* zinc-blende gallium arsenide: RPBE ΔH$_{f}$ -0.38 eV/atom [expt.: formation enthalpy = -71 kJ/mol (298 K)]
* tetragonal ZrHfPb$_{2}$O$_{6}$ (P4/mmm, No. 123): DFT (PBEsol) ΔH$_{f}$ -2.51 eV/atom
* TaNiAl2 (I-4m2): SCAN (remark: doubtful: it includes the strain energy of another functional's geometry) ΔH$_{f}$ -0.25 eV/atom
* orthorhombic AlFeCo$_{2}$ (Cmcm, No. 63): DFT-LDA (remark: doubtful: it includes the strain energy of another functional's geometry) ΔH$_{f}$ -0.33 eV/atom [expt.: AlFeCo2 (alloy, Pm-3m): formation enthalpy = -90 kJ/mol (298 K, high-temperature direct synthesis calorimetry)]
* trigonal Hf$_{3}$TiSe$_{4}$Te$_{4}$ (P3m1, No. 156): rVV10 (remark: doubtful: it includes the strain energy of another functional's geometry) ΔH$_{f}$ -0.95 eV/atom
* orthorhombic perovskite strontium zirconate (Pnma, No. 62): LAK (remark: doubtful: it includes the strain energy of another functional's geometry) ΔH$_{f}$ -3.65 eV/atom [expt.: formation enthalpy = -1767.3 kJ/mol (298 K)]
* hexagonal Sn$_{3}$CuHf$_{5}$ (P6$_{3}$/mcm, No. 193): DFT (PBE) (remark: doubtful: it includes the strain energy of another functional's geometry) ΔH$_{f}$ -0.37 eV/atom
* orthorhombic NiCo$_{3}$Si$_{8}$ (Pmmm, No. 47): DFT (PBE) ΔH$_{f}$ -0.45 eV/atom
* hexagonal RuTa$_{2}$N$_{3}$ (P$\bar{6}$, No. 174): PW91 ΔH$_{f}$ -0.43 eV/atom
* monoclinic MoHfTi$_{2}$C$_{4}$ (P2/m, No. 10): DFT (r2SCAN) ΔH$_{f}$ -0.82 eV/atom
* rhombohedral YScO$_{3}$ (R$\bar{3}$c, No. 167): DFT-LDA ΔH$_{f}$ -3.62 eV/atom
* rock-salt tin antimonide: DFT (PBEsol) ΔH$_{f}$ -0.03 eV/atom
* ReMo3S8 (Imm2): DFT-LDA ΔH$_{f}$ -1.03 eV/atom
* tetragonal Al$_{8}$Co$_{4}$Hf (I4/mmm, No. 139): DFT (PBE) ΔH$_{f}$ -0.48 eV/atom
* Ti3Ni3Ga2B (Amm2): DFT (PBEsol) ΔH$_{f}$ -0.39 eV/atom
* TaTe2 (R-3m): PBE+D3(BJ) ΔH$_{f}$ -0.31 eV/atom
* InAl5P6 (P3m1): DFT (PBEsol) ΔH$_{f}$ -0.49 eV/atom
* Bi$_{2}$ZrSnBr$_{2}$, 2D sheet: DFT (PBE) ΔH$_{f}$ -0.43 eV/atom
* orthorhombic NiPtFeMn (Pmmm, No. 47): DFT (PBEsol) (remark: not the ground state) ΔH$_{f}$ -0.11 eV/atom
* inverse trirutile WCr$_{2}$O$_{6}$, FM spin arrangement: RPBE (remark: doubtful: it includes the strain energy of another functional's geometry) ΔH$_{f}$ -1.95 eV/atom
* trigonal AlY$_{2}$InN$_{4}$ (P3m1, No. 156), P3m1 ordered phase, 30% dissimilar pairs: MACE-MPA-0 (machine-learned potential) ΔH$_{f}$ -0.96 eV/atom
* In2Ga3As3Sb2 (R3m): PET-OMat-S (machine-learned potential) ΔH$_{f}$ -0.15 eV/atom
* rhombohedral Zr$_{3}$Si$_{3}$N$_{8}$ (R3, No. 146): PET-OMAD-S (machine-learned potential) ΔH$_{f}$ -1.24 eV/atom
* orthorhombic Sn$_{2}$CdMgO$_{4}$ (Amm2, No. 38): MACE-MPA-0 (machine-learned potential) (remark: doubtful: it relaxed to a cell whose proportions differ from the given one's by over 8%) ΔH$_{f}$ -1.52 eV/atom